In the lab, Cu3NbS4 (P-43m) shows a volume of 20.80 Å³/atom (294 K, diffraction).
Task: estimate the LAK result for sulvanite Cu$_3$NbS$_4$ (space group P-43m, no. 215).
Answer: cell volume per atom 21.9 Å³ per atom

When MnTiO3 (R-3) is measured, the volume is 10.89 Å³/atom (diffraction).
Q: What does r²SCAN+D4 give for ilmenite-type MnTiO$_3$?
A: The cell volume per atom is 10.7 Å³ per atom.

Experiment gives SrMg3SiN4 (I41/a) a volume of 12.40 Å³/atom (293 K, diffraction).
Q: What does r²SCAN+D4 give for tetragonal SrMg$_3$SiN$_4$ (space group I4$_1$/a, no. 88)?
A: The cell volume per atom is 12.4 Å³ per atom.

As measured, LiGaSe2 (Pna21) has a volume of 22.98 Å³/atom (diffraction).
Task: estimate the r²SCANh result for orthorhombic LiGaSe$_2$.
Answer: cell volume per atom 23.4 Å³ per atom

As measured, Bi6Cu3S10I (Pnma) has a volume of 23.98 Å³/atom (296 K, diffraction).
Task: estimate the PBE0 result for orthorhombic Bi$_6$Cu$_3$S$_{10}$I (space group Pnma, no. 62).
Answer: cell volume per atom 24.2 Å³ per atom

As measured, As4S3 (Pnma) has a volume of 26.28 Å³/atom (diffraction).
Task: estimate the revPBE+D3 result for dimorphite (As4S3) (space group Pnma).
Answer: cell volume per atom 22.9 Å³ per atom

When CuAlS2 (I-42d) is measured, the volume is 18.57 Å³/atom (diffraction).
Task: estimate the optB86b-vdW result for chalcopyrite CuAlS$_2$ (space group I-42d, no. 122).
Answer: cell volume per atom 18.5 Å³ per atom

Experimentally, Mg2Pb (Fm-3m) has a volume of 26.38 Å³/atom (293 K, diffraction).
Q: What does PET-MAD (a learned potential that was trained on r²SCAN), at its own relaxed structure and not DFT's give for Mg2Pb (space group Fm-3m)?
A: The cell volume per atom is 26.7 Å³ per atom.

Task: estimate the revPBE result for hexagonal Re$_2$C (rhenium carbide) (space group P6$_3$/mmc, no. 194).
Answer: cell volume per atom 11.8 Å³ per atom

In experiments on NbCr2 (Fd-3m), the volume is 14.13 Å³/atom (diffraction).
Task: estimate the SCAN result for cubic Laves phase NbCr$_2$.
Answer: cell volume per atom 13.7 Å³ per atom

In the lab, Te (P3121) shows a volume of 33.77 Å³/atom (diffraction).
Task: estimate the r²SCAN+D4 result for trigonal Te.
Answer: cell volume per atom 34.9 Å³ per atom

In the lab, ZrRh3 (Pm-3m) shows a volume of 14.68 Å³/atom (diffraction).
Task: estimate the OFR2 result for L12 ZrRh$_3$.
Answer: cell volume per atom 15.0 Å³ per atom

Q: What does BEEF-vdW give for Nb$_2$SnC MAX phase (space group P6$_3$/mmc, no. 194)?
A: The cell volume per atom is 16.1 Å³ per atom.

Measurements on Na2CdGe2Se6 (Cc) find a volume of 27.11 Å³/atom (296 K, diffraction).
Q: What does B3LYP give for monoclinic Na$_2$CdGe$_2$Se$_6$ (space group Cc, no. 9) (remark: it relaxed far from the starting structure)?
A: The cell volume per atom is 30.9 Å³ per atom.

When Sr2YTaO6 (P21/c) is measured, the volume is 14.04 Å³/atom (293 K, diffraction).
Task: estimate the r²SCAN+D3 result for monoclinic Sr$_2$YTaO$_6$ (strontium yttrium tantalum oxide) (space group P2$_1$/c, no. 14).
Answer: cell volume per atom 14.0 Å³ per atom

Task: estimate the r²SCANh result for delafossite CoPdO2 (space group R-3m).
Answer: cell volume per atom 10.1 Å³ per atom